| compound | symmetry | case | method | remark | result | experiment |
|---|---|---|---|---|---|---|
| KCrW2O8 | #164 | - | r2SCAN+SOC | - | magnetic anisotropy constant 0.35 MJ/m³; magnetic anisotropy energy 0.42 meV per magnetic atom | - |
| Mg2HgZnS4 | #121 | manganese on the magnesium site | r2SCAN with HSE06 band edges | - | transition level above valence band (+2/+1) 0.08 eV; transition level above valence band (+1/0) 0.53 eV | - |
| cubic GaP(100)/tetragonal AlInAs2(001) [zincblende (100)] heterointerface | - | - | r2SCAN+rVV10 with HSE06 band edges | this method missed its lab check | valence offset (film less substrate) -0.01 eV | - |
| Pd9Au2In | P4/mmm | 197Au Mössbauer spectrum | r²SCAN | - | quadrupole splitting (Au) 0.00 mm/s; field gradient Vzz (Au) 0.008 ×10²¹ V/m²; field gradient's asymmetry (Au) 0.00 | - |
| HfZrO4 | P-1 | Hf on Zr's site, in the growth that favours it most | r2SCAN with HSE06 band edges | further charges may be stable | formation energy with Fermi level at valence band top (charge 0) 0.00 eV | - |
| Tl2AgVCl6 | C2/m | - | r2SCAN+SOC | - | orbital moments (spins along [−0.08 0 1], V) -0.029 μB | - |
| BaCuSeF | #129 | r²SCAN-relaxed geometry | G0W0 from PBE | - | theoretical least direct gap 2.81 eV | optical gap = 3.0 eV (at about 300 K) |
| Ba4AuZn3 | Pmm2 | - | r²SCAN | - | field gradient Vzz (Au) -13.7 ×10²¹ V/m²; field gradient's asymmetry (Au) 0.17; quadrupole coupling size (Au) 182 MHz; highest NQR line (Au) 91.3 MHz | - |
| Ca3B2S6 | #15 | - | r²SCAN | - | electron Frohlich coupling 3.27; electron polaron binding 116 meV; electron polaron mass 3.7 m_e | - |
| scheelite-type LuVO4 | I41/a | interstitial V | r2SCAN with HSE06 band edges | - | transition level below conduction band (0/-1) 0.46 eV | - |
| 2H-MoTe2 | P63/mmc | holes | r2SCAN+SOC | The undoped crystal's own electrons and holes change the coefficient by 10 μV/K or more up to 10¹⁹ per cm³ at 900 K, and the second set's often at heavier doping and lower temperature too. Those values, of which some even have their sign reversed, hang on the gap, and on giving electrons and holes the same relaxation time. r2SCAN usually makes a gap too narrow. HSE06 gives these bands a gap of 1.15 eV | Seebeck coefficient at 900 K (doping 1e+18 per cm³) -31 μV/K | - |
| chalcopyrite MgGeAs2(001)/cubic InAs(100) heterointerface | - | - | r2SCAN+rVV10 with HSE06 band edges | not checked against measurements | valence offset (film less substrate) -0.25 eV | - |
| Na2SrOsCl8 | #10 | 189Os Mössbauer effect | r2SCAN+rVV10 | - | quadrupole coupling (Os) 21.62 mm/s; field gradient Vzz (Os) 30.4 ×10²¹ V/m²; field gradient's asymmetry (Os) 0.06 | - |
| LaCeHgO2 | #107 | - | r²SCAN | - | field gradient Vzz (La) 3.10 ×10²¹ V/m²; quadrupole coupling size (La) 15.5 MHz; highest NQR line (La) 3.31 MHz; field gradient Vzz (Hg) 40.7 ×10²¹ V/m²; field gradient's asymmetry (Hg) 0.00 | - |
| K2Li2IrO4 | #12 | - | r²SCAN | - | theoretical band gap with spin-orbit coupling 0.33 eV | - |
| Ag10Si3S11 | P-1 | Cr on Ag's site, site 2i at 0.01 0.27 0.31 | DD-RSH-CAM | - | transition level above valence band (+1/0) 1.89 eV | - |